Computed values

PBE+U gives MgFeCr4O8 [Imm2] a V/N of 11.0 Å³ per atom. MACE-MPA-0 (machine-learned potential) gives trigonal SnMnNP [P3m1] a bulk modulus of 56 GPa. DFT-LDA predicts that rhombohedral Pb₂STe [R-3m] has a c33 of 79.77 GPa, a c44 of 52.62 GPa, a νH of 0.254, a vL (polycrystal) of 3.438 km/s, a polycrystalline shear wave velocity of 1.975 km/s and a Debye characteristic temperature from elastic data of 214.9 K. DFT (PBE) gives cubic PbGaTa₆ [Pm-3] (lattice fixed to that of V₆GaPb) an average DOS within approximately ±0.2 eV of the Fermi level of 1.181 states/eV per atom. r2SCAN meta-GGA gives an atomically thin sheet of NiO₈Cl₂ a largest local magnetic moment (spin contribution) of 1.703 μ_B. DFT (PBEsol) predicts that monoclinic PtHfS₄ [P2/m] (lattice fixed to that of HfPtSe₄) has a calculated minimum direct energy gap of 1.008 eV. DFT (PBEsol) predicts that InB2N2Sb [Cm] (at 6 GPa) has an a of 9.229 angstrom, a b-axis lattice constant of 2.615 angstrom, a cell parameter along the c axis of 6.934 angstrom, a crystallographic density Dx of 5.790 g/cm³, a ⟨dNN⟩ of 1.712 angstrom and a minimum first-shell coordination distance d_min of Sb of 2.257 angstrom. DFT (PBEsol) predicts that hexagonal SnAuCe [P6₃mc] (remark: doubtful) has an average DOS within approximately ±0.2 eV of the Fermi level of 2.054 states/eV per atom. DFT (PBEsol) gives B2 RuAl [Pm-3m] (-2.4% biaxial strain in the (001) plane) a wavenumber of the lowest-lying optical phonon at the Brillouin zone centre (negative if imaginary) of 333.6 1/cm. PET-MAD-S 1.6 (machine-learned potential) predicts that monoclinic Cd₅ZnSe₅Te [Cm] (remark: without LO-TO splitting) has a highest optical phonon frequency at Γ of 205 1/cm. As measured, NbTiCN (alloy, Fm-3m) has a Young's modulus of 460 GPa (sound velocity). rev-vdW-DF2 predicts that tetragonal NbTiCN [P4/mmm] has an average DOS within approximately ±0.2 eV of the Fermi level of 0.383 states/eV per atom, an average Fermi velocity of 7.146 10⁵ m/s, a Hill-averaged shear modulus GH of 195.2 GPa, a Hill Young's modulus EH of 480.6 GPa, a c11 of 540.9 GPa and a c12 of 209.1 GPa. SevenNet-0 (machine-learned potential) gives tetragonal RuAgCo [I4mm] a wavenumber of the lowest-lying optical phonon at the Brillouin zone centre (negative if imaginary) of 39.85 1/cm. HSE06@PBE predicts that orthorhombic Tl₂ClI [Amm2] (-2.4% equibiaxial strain in (001), other strain components zero) has a calculated band-gap energy of 2.03 eV. PBE0@PBE predicts that monoclinic NbBiZn₂N₄ [Pm] has a calculated band-gap energy of 2.26 eV. When unstrained BiPO4 (P21/m) is measured, the density is 6.323 g/cm³. DFT (PBEsol) predicts that orthorhombic BiPO₄ [Cmcm] (biaxial ε∥ = +0.75%, (010) plane) has an a of 7.047 angstrom, a b-axis lattice constant of 6.318 angstrom, a cell parameter along the c axis of 7.240 angstrom, a crystallographic density Dx of 6.263 g/cm³, a ⟨dNN⟩ of 1.687 angstrom and a minimum first-shell coordination distance d_min of Bi of 2.388 angstrom. DFT (PBEsol) predicts that Cu5FeSe6 [P3m1] (+3% biaxial strain in the (0001) plane) (remark: doubtful) has an E(ε) − E(0) of 9.823 meV atom⁻¹.